First-principles data

When La1 N2 O1 Ta1 (space group Fmmm, #69) is calculated with DFT-PBEsol, the volume is 12.9 Å³ per atom.

When the (10-10) face of Co1 Ni3 Pt2 (space group P-3m1, #164) (9.1 Å slab) is calculated with DFT-HSE06, the calculated band gap is 0.00 eV.

We ran rev-vdW-DF2 on a neutral Al vacancy defect (Vac_Al) (next to 4 P) in Al5 Ga1 P3 Sb3 (space group Pmm2, #25) (simulation box of 24 atoms) (remark: doubtful) and found that its total magnetic moment per cell is 0.031 μ_B and its maximum site-projected spin moment is 0.003 μ_B.

When MgCu3O4 (space group Pm-3m) is calculated with PBEsol+DMFT, the long-time d-shell moment in the paramagnet (maximum over sites) is 0.920 μ_B and the largest unscreened (instantaneous) d-shell local moment is 0.961 μ_B.

When the (100) face of Mg1 Na2 Se4 Sn1 (space group I-4, #82) (13.8 Å slab) is calculated with DFT-PBEsol, the CBM depth below vacuum is 4.12 eV.

We ran WC on ordered Cd0.6Zn0.4Se (space group Cm, #8) and found that its calculated band gap is 0.78 eV. Experiment gives Cd0.6Zn0.4Se (alloy, hexagonal wurtzite, P63mc) a band gap of 2.2 eV (film, 300 K, optical transmission).

We ran DFT-PBEsol on a neutral Zr vacancy defect (Vac_Zr) (site 3 of 3) in C5 Hf1 Zr5 (space group P-1, #2) (simulation box of 33 atoms) and found that its electronic density of states near the Fermi level (within about 0.4 eV) is 0.328 states/eV per atom.

We ran PET-OMat-S (machine-learned potential) on the (110) face of Bi1 Ca1 Pd1 (space group F-43m, #216) (4.7 Å slab) and found that its surface energy γ is 0.58 J m-2.

We ran r2SCAN+SOC on the (110) face of Cu1 Hf1 Pd1 (space group P4/mmm, #123) (7.1 Å slab) and found that its calculated band gap is 0.00 eV.

When a neutral Rh-on-Hf antisite (Rh_Hf) in Hf2 Rh1 V3 (space group R-3m, #166) (simulation box of 24 atoms) is calculated with DFT-r2SCAN, the mean outward displacement of first-shell atoms from the defect site is -0.021 Å and the displacement d_max of the most displaced host atom is 0.092 Å.

We ran vdW-DF-C09 on a substitutional Co dopant (Co_Rh) in fcc Rh (sublattice concentration 1/27) (remark: doubtful: it includes the strain energy of another functional's geometry) and found that its substitution energy is 0.34 eV.

When a neutral Au vacancy in Mg2AuIn (space group P4/mmm) (32-atom cell, from the pure elements) is calculated with DFT-HSE06 (remark: doubtful: it includes the strain energy of another functional's geometry), the formation energy is 1.01 eV.

When Ga1 N1 Ti2 (space group P63/mmc, #194) is calculated with WC, the electronic density of states near the Fermi level (within about 0.4 eV) is 0.435 states/eV per atom.

When substitutional Ni on the Sn site (Ni_Sn) in Cu3Au-type Pt3Sn (sublattice concentration 1/8) is calculated with DFT-PBEsol, the substitution energy is 1.87 eV.

When Mg3 Si2 (space group P4/mbm, #127) is calculated with PET-OMAD-S (machine-learned potential), the single-crystal elastic constant C44 is 24.51 GPa, the Poisson's ratio (Voigt–Reuss–Hill average) is 0.287, the speed of sound (longitudinal, polycrystalline) is 6.586 km s⁻¹, the S-wave velocity of the polycrystalline material is 3.598 km s⁻¹ and the Debye temperature from elastic constants is 448.5 K.

We ran HSEsol on substitutional Pt on the Nb site (Pt_Nb) in cubic Laves phase NbCo2 (sublattice concentration 1/8) and found that its electronic density of states near the Fermi level (within about 0.4 eV) is 0.467 states/eV per atom, its spin polarization near the Fermi level is 8.10 %, its total magnetic moment per cell is 34.57 μ_B and its maximum site-projected spin moment is 2.225 μ_B.